Computed values

Crystal & Space group & Case & Functional & Remark & Result & observed \\
\hline
WReO6 & P4/mmm & - & PBEsol & - & density of states within about 0.2 eV of the Fermi level 0.166 states/eV per atom & - \\
In$_2$AlBN$_4$ & Cm, monoclinic & - & PBE & doubtful & hole mass (harmonic mean over directions) 1.277 m_e & - \\
Ir & Fd-3m & - & PBEsol & without LO-TO splitting & top optical phonon 327 cm⁻¹ & - \\
CaZnCl$_4$ & - & 2D form, both in-plane lattice constants changed by +1.5% & revPBE+D3 & - & theoretical band gap 4.07 eV & - \\
Sc$_2$GaAlO$_6$ & R3, rhombohedral & - & PBE & - & mean electron mass 2.30 electron masses & - \\
GeSb2Se4 & - & sheet, -0.75% biaxial strain in its plane & LDA & doubtful: the gap is so narrow that the bands may be crossed or inverted & theoretical smallest direct gap 0.435 eV & - \\
BaSrRu$_2$O$_6$ & Pmma, orthorhombic & Pmma atomic arrangement with 67% mixed pairs & PBEsol & doubtful & density of states within about 0.4 eV of the Fermi level 0.826 states/eV per atom & - \\
CaCdBr4 & P2/m & - & HSE06@PBE & - & theoretical band gap 4.13 eV & - \\
hcp Sc & P6$_3$/mmc, hexagonal & - & r2SCAN & - & density of states within about 0.2 eV of the Fermi level 1.936 states/eV per atom; mean Fermi velocity 2.358 10⁵ m/s & - \\
Ba$_2$PbO$_4$ & I4/mmm, tetragonal & fixed Ba$_2$SnO$_4$ cell & PBE & - & elastic constant C33 211.2 GPa; elastic constant C44 40.47 GPa; Poisson's ratio (Hill average) 0.312; longitudinal speed of sound in a polycrystal 5.021 km/s; transverse speed of sound in a polycrystal 2.623 km/s; elastic Debye temperature 338.9 K & - \\
Mg5ZnO6 & Cmmm & +1% biaxial strain in the (001) plane, other dimensions held & PBEsol & - & energy relative to the unstrained cell 1.978 meV/atom; mean in-plane stress, positive in tension 3.681 GPa & - \\
alumotantite (AlTaO$_4$) & - & - & PET-OMat-S (machine-learned potential) & - & volume 10.3 Å³ per atom & volume = 10.06 Å³/atom (diffraction) \\
α-quartz SiO$_2$ & - & under biaxial strain of +2% in the (0001) plane, other dimensions fixed & BKS (force field) & - & lowest optical phonon at the zone centre (negative if imaginary) 157.8 cm⁻¹ & - \\
Be$_3$MgO$_4$ & Amm2, orthorhombic & - & HSEsol & - & theoretical band gap 6.83 eV & - \\
Fe4PtNi3 & I4/mmm & - & EAM (force field) & - & shear modulus (Hill average) 49.79 GPa; Young's modulus (Hill average) 135.3 GPa; elastic constant C11 271.9 GPa; elastic constant C12 57.79 GPa; elastic constant C13 145.0 GPa; elastic constant C33 194.9 GPa & - \\
BeGeCTe & I2$_1$2$_1$2$_1$, orthorhombic & ε_[100] = -2.4%, uniaxial & r2SCAN & - & volume 16.7 Å³ per atom & - \\
ordered CsCl$_{0.5}$Br$_{0.5}$ & R$\bar{3}$m, rhombohedral & - & PBE & - & mean electron mass 0.41 electron masses & - \\
BaZrIr$_6$Si$_4$ & P6/mmm, hexagonal & - & PET-OMat-S (machine-learned potential) & without LO-TO splitting & top optical phonon 490 cm⁻¹ & - \\
Na$_4$Cr$_4$PAs$_3$ & Pmm2, orthorhombic & - & PBEsol & - & density of states within about 0.4 eV of the Fermi level 0.512 states/eV per atom; spin polarisation near the Fermi level -12.05 %; largest spin moment on one atom 2.057 μB & - \\
Na$_4$MgAu & I422, tetragonal & (110) biaxial strain, ε = -1.5% & PBEsol & - & lattice constant a 7.809 Å; lattice constant c 5.315 Å; density 3.211 g/cm³; mean distance to the nearest neighbour 3.030 Å; shortest distance from Mg to its first shell of neighbours 2.657 Å; longest distance from Mg to its first shell of neighbours 2.657 Å & - \\
Ta$_2$NbN$_3$ & Imm2, orthorhombic & Imm2 atomic arrangement with 50% mixed pairs & PBEsol & - & energy of formation -1.37 eV per atom & - \\
HfPtS4 & P2/m & +1.6% biaxial strain in the (001) plane, other dimensions held & PBE0+D3(BJ) & doubtful: it includes the strain energy of another functional's geometry & energy relative to the unstrained cell 6.793 meV/atom & - \\
Sr2PtTeO6 & I4/m & at 6 GPa & PBE & doubtful: the gap is so narrow that the bands may be crossed or inverted & theoretical smallest direct gap 0.073 eV & - \\
MoN & P6$_3$/mmc, hexagonal & - & PBEsol & - & energy of formation -0.59 eV per atom & MoN (phase not stated): formation enthalpy = -17 kcal/mol \\
Al2B2N3P & P-6m2 & - & HSEsol & - & theoretical smallest direct gap 0.725 eV & - \\
GeSSe & P3m1, trigonal & - & PET-OMat-S+D3(BJ) (machine-learned potential) & - & elastic constant C44 8.15 GPa & - \\
fcc Pd & - & - & PBEsol & - & density of states within about 0.2 eV of the Fermi level 2.138 states/eV per atom; mean Fermi velocity 2.964 10⁵ m/s; shear modulus (Hill average) 52.87 GPa; Young's modulus (Hill average) 146.1 GPa; elastic constant C11 245.5 GPa; elastic constant C12 185.2 GPa & shear modulus = 48.1 GPa (293 K), Young's modulus = 113 GPa (291 K), C11 = 234.1 GPa, C12 = 176 GPa (cubic, single crystal) \\
MgPd$_6$Au & P4/mmm, tetragonal & (110) biaxial strain, ε = +1.5% & PBEsol & - & density of states within about 0.2 eV of the Fermi level 1.047 states/eV per atom; energy relative to the unstrained cell 5.380 meV/atom; mean in-plane stress, positive in tension 3.846 GPa & - \\
Sr$_2$FeOsO$_6$ & Fm$\bar{3}$m, cubic & - & PET-OMat-S (machine-learned potential) & - & volume 12.5 Å³ per atom & - \\
CrAsS$_4$ & - & 2D form, both in-plane lattice constants changed by +2.25% & PBE & not the ground state & ionization potential 5.76 eV & - \\
goethite (HFeO2) & Pnma & +1.5% biaxial strain in the (001) plane & PBE & not the ground state; doubtful & density of states within about 0.4 eV of the Fermi level 0.674 states/eV per atom; spin polarisation near the Fermi level -20.10 %; energy relative to the unstrained cell 1.336 meV/atom & - \\
GaAl$_2$BSb$_4$ & Pmm2, orthorhombic & - & LDA & doubtful: the gap is so narrow that the bands may be inverted & hole mass (harmonic mean over directions) 0.143 m_e & - \\